Computed values

According to PBE+D3(BJ), P-aurous bromide has a volume of 27.3 Å³/atom. As measured, AuBr (P42/ncm) has a volume of 28.02 Å³/atom (diffraction). According to PET-MAD-S 1.6+D3(BJ) (machine-learned potential), ZrSiC2 (R3m) (+1.5% uniaxial strain along [0001]) has an energy relative to the unstrained cell of 2.698 meV/atom and a uniaxial stress, positive in tension of 4.420 GPa. According to PBEsol, ScAl3O6 (P-3m1) ((0001) biaxial strain, ε = -1%) has an energy relative to the unstrained cell of 2.910 meV/atom and a mean in-plane stress, positive in tension of -4.551 GPa. At the PET-OMat-S (machine-learned potential) level, Ag2InSb (I4/mmm) (at 4 GPa) shows a volume of 21.1 Å³/atom. According to PBEsol, ScGa3N4 (Pm) (remark: doubtful) has a hole mass (harmonic mean over directions) of 0.530 m_e. According to rSCAN, B2 PdAl has a density of states within about 0.2 eV of the Fermi level of 0.299 states/eV per atom and a mean Fermi velocity of 10.47 10⁵ m/s. According to CHGNet 0.3.0 (machine-learned potential), LaMnBiO (P4/nmm) (at 4 GPa) has a volume of 21.4 Å³/atom. According to PBEsol, CaMn4O8 (R-3m) has a volume of 11.6 Å³/atom. At the PBEsol level, TaNbSe5 (I4mm) shows a volume of 38.9 Å³/atom. At the rVV10 level, VMoSTe3 (P3m1) (fixed WMoSTe3 cell) shows a largest spin moment on one atom of 0.897 μB. According to PBE, VWO5 (I4mm) (fixed HfWO5 cell) has a magnetic moment of 0.14 μB/atom. At the r2SCAN level, LiBiV4O12 (P-1) (under an applied pressure of 2.5 GPa) shows a longest distance from Li to its first shell of neighbours of 2.214 Å and a change in volume of -2.803 %.